We ran PBE+D3 on NaAsSe2 (Pbca) and found that its energy of formation is -0.54 eV per atom.
When TeI4 (I41/amd) is calculated with r2SCAN+rVV10, corrected for spin-orbit coupling, the energy of formation is -0.12 eV per atom. As measured, TeI4 (phase not stated) has a formation enthalpy of -42 kJ/mol (298 K, e.m.f. of galvanic cells).
When Hg3AsS4Br (P6_3mc) is calculated with vdW-DF3-opt2, the energy of formation is -0.22 eV per atom.
We ran vdW-DF-cx on full-Heusler Ni2TiIn and found that its energy of formation is -0.38 eV per atom. When Ni2TiIn (Fm-3m) is measured, the formation enthalpy is -114 kJ/mol (298 K, direct reaction calorimetry).
When eta-Ti4Ni2O is calculated with PBE, the energy of formation is -1.07 eV per atom.
When tetragonal BaC2 is calculated with rev-vdW-DF2, the energy of formation is 0.00 eV per atom. Measurements on it find a formation enthalpy of -0.256 eV/atom (298 K).
When YAu2 (I4/mmm) is calculated with HSE06, the energy of formation is -0.88 eV per atom. In experiments on it, the formation enthalpy is -253.8 kJ/mol (high-temperature direct synthesis calorimetry).
When YNiSi3 (Cmmm) is calculated with LDA, the energy of formation is -0.80 eV per atom.
When o-Ni4B3 is calculated with rVV10, the energy of formation is -0.21 eV per atom. In experiments on it, the formation enthalpy is -179.1 kJ/mol (orthorhombic, 298 K).
When Pd2ZrIn (Fm-3m) is calculated with revPBE+D3, the energy of formation is -0.72 eV per atom.
When c-BP is calculated with PBE+D3, the energy of formation is -0.47 eV per atom. Experiment gives BP (F-43m) a formation enthalpy of -115.5 kJ/mol (cubic, 298 K).
When Os2Si3 (Pbcn) is calculated with B3LYP, the energy of formation is -0.39 eV per atom. Experimentally, it has a formation enthalpy of -49.5 kcal/mol (298 K).
When tetragonal BiOCl (P4/nmm) is calculated with r2SCAN, corrected for spin-orbit coupling, the energy of formation is -1.25 eV per atom. As measured, it has a formation enthalpy of -366.9 kJ/mol (298.15 K).
We ran vdW-DF-cx on CsCl-type YCu and found that its energy of formation is -0.26 eV per atom. Measurements on YCu (Pm-3m) find a formation enthalpy of -39 kJ/mol, or -0.2 eV/atom.
When Pb4Ga4GeS12 (P-421c) is calculated with OFR2, the energy of formation is -0.66 eV per atom.
When half-Heusler TiPtSn is calculated with LAK, the energy of formation is -0.84 eV per atom.
When Heusler Co2TiSi is calculated with rev-vdW-DF2, the energy of formation is -0.67 eV per atom. In the lab, it shows a formation enthalpy of -245.6 kJ/mol (powder, 298 K, high-temperature direct synthesis calorimetry).
When CsCdInTe3 (C2/c) is calculated with HSEsol, the energy of formation is -0.76 eV per atom.
When Fe2GeO4 (Fd-3m) is calculated with B3LYP, the energy of formation is -1.71 eV per atom.
When fluorite-type LuH2 is calculated with MS2, the energy of formation is -0.76 eV per atom. When it is measured, the formation enthalpy is -208 kJ/mol.
We ran PBE0 on santarosaite (CuB2O4) and found that its energy of formation is -2.07 eV per atom.
We ran BEEF-vdW, with its ensemble's spread on C15 NbCo2 (Fd-3m) and found that its energy of formation is -0.10 eV per atom. When it is measured, the formation enthalpy is -13.7 kcal/mol, or -0.198 eV/atom (298 K).
When EuZnGeS4 (Fddd) is calculated with HSE06, the energy of formation is -1.08 eV per atom.
We ran optB86b-vdW on NdIr2 (Fd-3m) and found that its energy of formation is -0.72 eV per atom. In experiments on NdIr2 (Fd-3m), the formation enthalpy is -202.8 kJ/mol (powder, direct synthesis calorimetry).